Simulation summary

crystal; symmetry; case; functional; volume [Å³/atom]; observed
Li4Mn8Fe3AlO16; Pm; -; r2SCAN+U; 12.1; -
Li4BeSiO2N2; Pmmn; -; r2SCAN; 9.8; -
CoAu2Te5; P-1; -; r2SCAN+rVV10; 26.3; -
NdPd3H4; Pm-3n; -; r2SCAN+rVV10; 10.6; -
AuGeNbO5; Pca21; -; r2SCAN+rVV10; 11.3; -
BaZr2O5; Cmmm; -; r2SCAN; 14.4; -
Ti12Fe12N5; F-43m; -; r2SCAN; 12.1; -
GaGeRuO6; P42nm; -; r2SCAN; 10.0; -
Ca3CSe; P3m1; spin polarization neglected; r2SCAN; 27.8; -
Ni3PdO4; Cmmm; -; r2SCAN; 9.7; -
WOI2; P-1; -; r2SCAN+rVV10; 32.4; -
Mo5Si2; C2; -; r2SCAN; 14.5; -
KSrMnRuO6; F-43m; -; r2SCAN; 11.3; -
Sr-åkermanite (Sr2MgSi2O7); P-421m; -; r2SCAN; 13.8; volume = 13.81 Å³/atom (293 K, diffraction)
Rh2PdAlSi2; Pnma; -; r2SCAN; 14.4; -
CuZnO2; Cmmm; -; r2SCAN+U; 9.7; -